DFT-r2SCAN gives SrZnSnS₄ in I4̄, tetragonal a heat of formation of -1.2 eV per atom. DFT-r2SCAN gives ThIrZn in Pnma a crystallographic density D_x of 13.34 g/cm3, a formation energy ΔE_cp relative to the most competing phases of -38 meV per atom, an energy of cohesion of 5.64 eV per atom and a density of states at the Fermi energy of 0.51 per eV per atom. DFT-r2SCAN gives La₂Rh₂Pb in Cmmm, orthorhombic a crystallographic density D_x of 9.29 g/cm3, a formation energy ΔE_cp relative to the most competing phases of 0 meV per atom, an energy of cohesion of 5.09 eV per atom and a density of states at the Fermi energy of 0.61 per eV per atom. RPBE predicts that the (0001) facet of NbVIn₂C in R3m, rhombohedral has a DFT-RPBE H₂ dissociation barrier starting from the gas-phase molecule of 1.08 eV, an E_TS for H₂ dissociation in RPBE of 1.08 eV and a DFT-RPBE energy of side-by-side H₂ dissociation products of 0.46 eV. DFT-r2SCAN gives ThTe in Pm-3m a crystallographic density D_x of 10.36 g/cm3, a formation energy ΔE_cp relative to the most competing phases of -72 meV per atom, an energy of cohesion of 5.35 eV per atom and a density of states at the Fermi energy of 0.43 per eV per atom. Experimentally, it has a density of 10.63 g/cm³ (CsCl type, X-ray density). DFT-r2SCAN gives Ta3S2 in P2/c a heat of formation of -0.8 eV per atom. VASP (PBEsol) gives Ga-doped Si (1×10¹⁵ cm⁻³) at +0.4% strain an E_bind of 41.7 meV, a √⟨r²⟩ of 2.59 nm and a carrier freeze-out temperature of 78.2 K. r2SCAN+rVV10 predicts that K₃Cd₂F₇ in Cmc2₁, orthorhombic has a net magnetization of 0.0 μB per atom. r2SCAN+rVV10 predicts that Ag2SiO3 in P212121 has a crystallographic density D_x of 6.11 g/cm3, a formation energy ΔE_cp relative to the most competing phases of 9 meV per atom and an energy of cohesion of 4.88 eV per atom. As measured, it has a density of 6070 kg/m³ (orthorhombic). r2SCAN+rVV10 predicts that the (010) facet of CsBO₂ in Cmc2₁, orthorhombic has an IP of 3.8 eV. PET-MAD predicts that the (001) surface of YZrGe in I4/mmm has a ΔE_ads of undissociated NH₃ (relaxed and computed with an ML potential) of -0.89 eV. DFT-r2SCAN gives ZnF₂ in I4̄2d, tetragonal a volume of 23 Å³/atom. Experiment gives ZnF2 (P42/mnm) a volume of 11.56 Å³/atom (293 K, diffraction). r2SCAN+rVV10 predicts that Th₇Pt₃ in P6₃mc, hexagonal has a net magnetization of 0.0 μB per atom. DFT-r2SCAN gives LuUSi in P4/nmm, tetragonal (species: Si) a driving force (−ΔE) for reaction with solid Si of 1.01 eV per Si atom and a first-stage gravimetric Si uptake capacity of 2.1 %. r2SCAN+rVV10 predicts that LiGaO₂ in Pmc2₁, orthorhombic has an effective mass of electrons of 0.39 m0. DFT-r2SCAN gives LaAgSi in P6₃/mmc, hexagonal a crystallographic density D_x of 6.43 g/cm3, an energy of cohesion of 4.45 eV per atom and a density of states at the Fermi energy of 0.155 per eV per atom.